Simulation summary

r²SCAN run on LiCdIn2P3 (I-4m2, tetragonal) finished: net spin moment = 0.00 μB/atom
DD-r2SCANH run on sodium magnesium trifluoride (NaMgF3) (Pm-3m, cubic) finished: calculated energy band gap = 12.74 eV
GGA-PBE run on SbF3 (R-3) finished: volume per atom = 21.9 Å³/atom; vs experiment: SbF3 (Ama2): volume 16.76 Å³/atom (diffraction)
r2SCAN+U run on CrWO4 (I41md, tetragonal) finished: volumetric mass density = 7.76 g/cm^3, E_compound − E_competing phases = 10 meV per atom
r²SCAN run on SmMgSb (Cmcm, orthorhombic), NM calculation finished: volume per atom = 27.6 Å³/atom
r²SCAN run on NaInF4 (P3, trigonal) finished: net spin moment = 0.00 μB/atom
HSE run on NaCl-type strontium sulphide finished: calculated energy band gap = 3.44 eV; vs experiment: band gap 4.3 eV (face-centred cubic)
r2SCAN+rVV10 run on ZrBr (P3m1) finished: volumetric mass density = 5.77 g/cm^3, E_compound − E_competing phases = 69 meV per atom, energy of cohesion = 4.84 eV atom⁻¹, Fermi-level density of states = 0.32 per eV per atom
r²SCAN run on SrCaAu2Si2 (P-6m2, hexagonal) finished: volume per atom = 21.7 Å³/atom
r²SCAN run on lithium tungsten oxide (Li2WO4) (I-4, tetragonal) finished: volume per atom = 13.4 Å³/atom; vs experiment: Li2WO4 (C2/c): volume 10.36 Å³/atom (diffraction)
r²SCAN run on La6Mn4P4O7 (P-4m2) finished: volume per atom = 18.3 Å³/atom
r²SCAN run on Zr4RuRh (I422, tetragonal) finished: volumetric mass density = 7.81 g/cm^3, E_compound − E_competing phases = 46 meV per atom, energy of cohesion = 6.24 eV atom⁻¹, Fermi-level density of states = 0.89 per eV per atom
r2SCAN+rVV10 run on Sr2EuBiO3 (C2, monoclinic) finished: volumetric mass density = 5.01 g/cm^3, E_compound − E_competing phases = 463 meV per atom, energy of cohesion = 4.66 eV atom⁻¹, Fermi-level density of states = 0.52 per eV per atom
r2SCAN+rVV10 run on Li3Fe5S8 (P-42m, tetragonal) (remark: the magnetic order is undecided) finished: net spin moment = 0.00 μB/atom
r²SCAN run on SrMg3TiN4 (Cm) finished: volume per atom = 13.4 Å³/atom
GGA-PBE run on (H3O)Cl (R3m) finished: net spin moment = 0.00 μB/atom
r2SCAN+rVV10 run on HgAl2Te4 (I-42m, tetragonal) finished: formation enthalpy = -0.44 eV atom⁻¹
r²SCAN run on Mn3Ni2Ga (Pmmm, orthorhombic) finished: calculated energy band gap = 0.00 eV
r2SCAN+rVV10 fit to orders, mean field run on MnPtRh2Se6 (R-3), transition: Néel finished: mean-field T_N from exchange constants fitted to magnetic orderings = 106 K
GGA-PBE run on trimanganese silicide (Mn3Si) (Pm-3n, cubic) finished: volume per atom = 11.1 Å³/atom; vs experiment: Mn3Si (Fm-3m): volume 11.71 Å³/atom (diffraction)
GGA-PBE run on LaHSe (P-62m) finished: formation enthalpy = -1.39 eV atom⁻¹
r²SCAN run on Cm6WO12 (R-3) finished: volumetric mass density = 10.96 g/cm^3, E_compound − E_competing phases = -14 meV per atom, energy of cohesion = 6.75 eV atom⁻¹
r²SCAN run on TiSnO3 (R-3, rhombohedral) finished: volume per atom = 16.2 Å³/atom
r²SCAN run on Co4Ni3Pt (R-3m, rhombohedral) finished: formation enthalpy = -0.01 eV atom⁻¹
r²SCAN run on PaO2F (Pnma) finished: volume per atom = 12.3 Å³/atom
r2SCAN+rVV10 run on Cs2LaTe2Cl (P-3m1, trigonal) finished: volumetric mass density = 4.55 g/cm^3, E_compound − E_competing phases = 15 meV per atom, energy of cohesion = 3.96 eV atom⁻¹
a test of r2SCAN's magnetic order (no splitting calculated) run on Lu2AgRuO6 (Pnnm, orthorhombic) finished: mean AM spin splitting at the HSE06 level = 0.000 eV
HSE06+D3 run on As2Se2S (Cm, monoclinic) finished: net spin moment = 0.00 μB/atom
r2SCAN+U run on LiFeRhO4 (Imma) finished: formation enthalpy = -1.49 eV atom⁻¹
r²SCAN run on La2Fe2Co12Cu3 (R3m, rhombohedral) finished: volumetric mass density = 8.39 g/cm^3, energy of cohesion = 4.51 eV atom⁻¹, Fermi-level density of states = 0.597 per eV per atom
GGA-PBE run on Cs3Rb3Br4Cl2 (C2/m, monoclinic) finished: formation enthalpy = -1.85 eV atom⁻¹
r2SCAN+rVV10 run on mercury oxide (HgO) (I4/m, tetragonal) finished: volume per atom = 18.1 Å³/atom; vs experiment: HgO (Imm2): volume 16.13 Å³/atom (diffraction)